compound	space group	system	theory	remark	result	measured
monoclinic WMoS4	No. 6	+1% biaxial strain in the (001) plane	GW (G0W0@PBE)	-	calculated lowest direct band-gap energy E_dir 2.082 eV	unstrained WMoS4 (alloy, P63/mmc): smallest direct gap 1.85 eV (photoluminescence)
rhombohedral ZrAg	No. 166	-	rev-vdW-DF2	doubtful: it includes the strain energy of another functional's geometry	energy difference ΔE with respect to the P4/nmm phase 212.6 meV per atom	-
tetragonal LiMnVF6	No. 102	-	HSE	-	magnetization M 0.78 Bohr magnetons per atom	-
Hg5SSe4	R3m	-2% uniaxial strain along [0001]	GGA-PBEsol	-	average Poisson strain 0.637 %	-
tetragonal PtNiSi2	No. 99	-	r²SCAN	-	mean density of states in a window of roughly ±0.2 eV centred on EF 0.245 states/eV per atom; mean magnitude of the group velocity on the Fermi surface 5.873 10⁵ m/s	-
trigonal In2Ga5AlP8	No. 156	+2% uniaxial strain along [1-100]	GGA-PBEsol	-	average Poisson strain -0.456 %	-
ferroelectric lithium metatantalate	No. 161	-	PET-OMAD-S+D3(BJ) (machine-learned potential)	-	volume 10.2 Å3/atom	volume 10.56 Å³/atom (diffraction)
orthorhombic Ta2Nb4AsP5	No. 44	+3% uniaxial strain along [001]	r²SCAN	-	volume 16.4 Å3/atom	-
Heusler MnNi2Ge	No. 225	-	GGA-PBEsol	-	magnetization M 0.96 Bohr magnetons per atom	-
rhombohedral MnFeCo3Ni3	No. 166	-	GGA-PBEsol	doubtful	mean density of states in a window of roughly ±0.2 eV centred on EF 1.093 states/eV per atom	-
trigonal InGa3As2Sb2	No. 156	-	r²SCAN	without LO-TO splitting	highest-frequency Γ mode without LO–TO splitting 246 1/cm	-
ZrTi3Si3Ge	Pm	-2.25% biaxial strain in the (001) plane, other dimensions held	GGA-PBE	-	⟨dNN⟩ 2.499 Å; shortest Ge–neighbor distance in the first coordination shell 2.472 Å; distance from germanium to the furthest atom in its first coordination sphere 2.798 Å	-
lonsdaleite germanium	-	-	HSE	-	calculated Eg 0.29 eV	-
trigonal Si2GeSn	No. 156	-	PET-MAD-S 1.6 (machine-learned potential)	-	volume 24.3 Å3/atom	-
monoclinic TiSn3S8	No. 6	+1.6% biaxial strain in the (001) plane	PBE+D3(BJ)	-	distance from tin to the furthest atom in its first coordination sphere 2.672 Å; strain component in the direction normal to (001) -1.413 %	-
NaSc2FeO6	R-3	on the lattice of NaLa2FeO6	r²SCAN	-	max. atomic spin moment ms 2.591 μB	-
hcp technetium	-	-	GGA-PBE	-	in-plane ρ0 × λ (⊥ c) 5.659 10⁻¹⁶ Ω m²; c-axis resistivity–mean free path product 3.887 10⁻¹⁶ Ω m²; isotropic Poisson ratio (VRH) 0.298; longitudinal wave speed cL in a polycrystal 6.594 km s⁻¹; transverse elastic wave velocity in the polycrystal 3.540 km s⁻¹; Debye temperature (elastic) 483.6 K	Poisson's ratio 0.31 (hcp), longitudinal speed of sound 6220 m/s (hcp, polycrystal, 298 K), transverse speed of sound 3270 m/s (hcp, polycrystal, 298 K), Debye temperature 411 K (A3)
cubic LiCrRu2	No. 225	+1% biaxial strain in the (001) plane	WC	-	mean density of states in a window of roughly ±0.2 eV centred on EF 0.820 states/eV per atom; mean magnitude of the group velocity on the Fermi surface 3.435 10⁵ m/s	-
tetragonal La2ScInO6	No. 123	-	GGA-PBEsol	-	electron effective mass 0.70 m0	-
4H-SiC	P63mc	+1.6% uniaxial strain along [1-100]	PBE0@PBE	-	calculated lowest direct band-gap energy E_dir 5.002 eV	unstrained SiC (3C, F-43m): smallest direct gap 6.0 eV (298 K)
trigonal Mo4S5SeTe2	No. 156	-1.5% biaxial strain in the (0001) plane	rev-vdW-DF2	-	volume 19.4 Å3/atom	-
InBNAs	P3m1	-	DFT-LDA	-	softest optical mode frequency at q = 0 (negative if unstable) 94.98 1/cm	-
rhombohedral AlBN2	No. 160	+2% biaxial strain in the (0001) plane	r²SCAN	doubtful	hole effective mass (harmonic mean over directions) 0.634 m0	-
SnPb2S3	I4/mmm	+0.75% uniaxial strain along [001]	SCAN	-	volume 25.9 Å3/atom	-
rhombohedral Ge2SSe	No. 166	-	DFT-LDA	-	Hill shear modulus 52.86 GPa; modulus of elasticity (Hill average) 127.7 GPa; isotropic Poisson ratio (VRH) 0.208; longitudinal wave speed cL in a polycrystal 5.243 km s⁻¹; transverse elastic wave velocity in the polycrystal 3.184 km s⁻¹; Debye temperature (elastic) 383.3 K	-
B2 cobalt monosilicide	-	+1.2% biaxial strain in the (111) plane	DFT-LDA	-	magnetization M 0.24 Bohr magnetons per atom	-
rock-salt indium monoarsenide	-	-	SevenNet-l3i5 (machine-learned potential)	without LO-TO splitting	highest-frequency Γ mode without LO–TO splitting 55 1/cm	InAs (zincblende, F-43m): highest zone-centre phonon 217.4 cm⁻¹ (300 K, polarized micro-Raman)
Sn3Si2Ge5	R3m	-	GGA-PBE	-	formation enthalpy 0.09 eV per atom	-
stannite-type copper zinc tin sulphide	-	-	GGA-PBE	-	crystallographic density Dx 4.463 g/cm³; ⟨dNN⟩ 2.343 Å; a-axis length 5.463 Å; lattice parameter c 10.96 Å; minimum Sn–neighbor distance d_min 2.471 Å	density 4.54 g/cm³ (kesterite, powder, measured density, not X-ray, direct density measurement), a = 5.427, c = 10.848 Å (kesterite, powder, X-ray diffraction)
monoclinic In2Ga3Al3N8	No. 6	-	SCAN	doubtful: it includes the strain energy of another functional's geometry	formation enthalpy -0.77 eV per atom	-
monoclinic Ta7WC6Si2	No. 8	-1.6% uniaxial strain along [001]	MACE-MPA-0 (machine-learned potential)	-	elastic strain energy 2.340 meV per atom; uniaxial stress (tension positive) -3.553 GPa	-
trigonal AuSbO2	No. 156	-	GGA-PBEsol	-	volume 16.3 Å3/atom	-